Within r2SCAN, orthorhombic Bi<sub>2</sub>OS<sub>2</sub> in Cmc2<sub>1</sub> (remark: without LO-TO splitting) is found to have a highest-frequency Γ mode without LO–TO splitting of 465 cm⁻¹. barium nickelate (BaNiO3) in P63mc (uniaxial [11-20] strain of -1.5%) was studied in PBEsol (remark: without LO-TO splitting), where its highest-frequency Γ mode without LO–TO splitting equals 642 cm⁻¹. rhombohedral Bi<sub>2</sub>In<sub>2</sub>S in R-3m was studied in SevenNet-l3i5 (machine-learned potential) (remark: doubtful: it relaxed to a cell whose proportions differ from the given one's by over 8%; without LO-TO splitting), where its highest-frequency Γ mode without LO–TO splitting equals 152 cm⁻¹. SrCa3S4 in P4/mmm (-0.75% uniaxial strain along [110]) was studied in HSE06 (remark: without LO-TO splitting), where its highest-frequency Γ mode without LO–TO splitting equals 289 cm⁻¹. Hg2Ag3 in C2/m (on the lattice of Au2Ag3) was studied in MACE-MPA-0 (machine-learned potential) (remark: without LO-TO splitting), where its highest-frequency Γ mode without LO–TO splitting equals 145 cm⁻¹. orthorhombic Be<sub>2</sub>SbN<sub>3</sub> in Cmc2<sub>1</sub> was studied in PBEsol (remark: without LO-TO splitting), where its highest-frequency Γ mode without LO–TO splitting equals 760 cm⁻¹. orthorhombic CaO<sub>2</sub> (calcium peroxide) in Immm (-1.5% biaxial strain in the (100) plane) was studied in r2SCAN (remark: without LO-TO splitting), where its highest-frequency Γ mode without LO–TO splitting equals 899 cm⁻¹. Within r2SCAN, hexagonal Al<sub>5</sub>C<sub>3</sub>N in P6<sub>3</sub>mc (+1% uniaxial strain along [11-20]) (remark: without LO-TO splitting) is found to have a highest-frequency Γ mode without LO–TO splitting of 894 cm⁻¹. When unstrained Al5C3N (P63mc) is measured, the highest zone-centre phonon is 855 cm⁻¹ (powder, Raman backscattering). trigonal HgZn<sub>2</sub>Te<sub>3</sub> in P3m1 was studied in LDA (remark: without LO-TO splitting), where its highest-frequency Γ mode without LO–TO splitting equals 195 cm⁻¹. PbNb2O6 in C2/m (-1.5% biaxial strain in the (001) plane) was studied in HSE06 (remark: without LO-TO splitting), where its highest-frequency Γ mode without LO–TO splitting equals 861 cm⁻¹. tetragonal Rh<sub>2</sub>PdSi<sub>2</sub> in P4/mbm was studied in HSE06 (remark: without LO-TO splitting), where its highest-frequency Γ mode without LO–TO splitting equals 459 cm⁻¹. Within r2SCAN, BaTl2S4 in Cccm (remark: without LO-TO splitting) is found to have a highest-frequency Γ mode without LO–TO splitting of 325 cm⁻¹. Within PET-OMAD-S (machine-learned potential), orthorhombic SrCaMgAsSb in Cmc2<sub>1</sub> (remark: without LO-TO splitting) is found to have a highest-frequency Γ mode without LO–TO splitting of 269 cm⁻¹. Within HSE06, cubic Y<sub>3</sub>InN in Pm-3m (remark: without LO-TO splitting) is found to have a highest-frequency Γ mode without LO–TO splitting of 407 cm⁻¹. tetragonal PtPd<sub>2</sub>In in P4/mmm was studied in PET-OMAD-S (machine-learned potential) (remark: without LO-TO splitting), where its highest-frequency Γ mode without LO–TO splitting equals 197 cm⁻¹. Nb3Rh in Fm-3m was studied in HSEsol (remark: without LO-TO splitting), where its highest-frequency Γ mode without LO–TO splitting equals 241 cm⁻¹. monoclinic HfTaIr<sub>2</sub> in Pm was studied in PBEsol (remark: without LO-TO splitting), where its highest-frequency Γ mode without LO–TO splitting equals 183 cm⁻¹. CsLuO2 in P63/mmc was studied in r2SCAN (remark: without LO-TO splitting), where its highest-frequency Γ mode without LO–TO splitting equals 484 cm⁻¹. Within PET-MAD-S 1.6 (machine-learned potential), hexagonal Ti<sub>2</sub>PtPdGa<sub>2</sub> in P-6m2 (at 12 GPa) (remark: without LO-TO splitting) is found to have a highest-frequency Γ mode without LO–TO splitting of 327 cm⁻¹. Within Stillinger-Weber (force field), trigonal Zn<sub>3</sub>Hg<sub>3</sub>Se<sub>5</sub>Te in P3m1 (remark: without LO-TO splitting) is found to have a highest-frequency Γ mode without LO–TO splitting of 318 cm⁻¹. Within HSE12, orthorhombic Sc<sub>3</sub>GeSe<sub>2</sub> in Immm (+1.5% uniaxial strain along [100]) (remark: without LO-TO splitting) is found to have a highest-frequency Γ mode without LO–TO splitting of 264 cm⁻¹. monoclinic LiAg<sub>2</sub>In<sub>3</sub>O<sub>6</sub> in C2/m was studied in r2SCAN (remark: without LO-TO splitting), where its highest-frequency Γ mode without LO–TO splitting equals 628 cm⁻¹. monoclinic K<sub>2</sub>CaIBr<sub>3</sub> in Cm (+1% uniaxial strain along [010]) was studied in PBEsol (remark: without LO-TO splitting), where its highest-frequency Γ mode without LO–TO splitting equals 200 cm⁻¹. Within r2SCAN, hexagonal LaAgAs in P6<sub>3</sub>/mmc (remark: without LO-TO splitting) is found to have a highest-frequency Γ mode without LO–TO splitting of 201 cm⁻¹.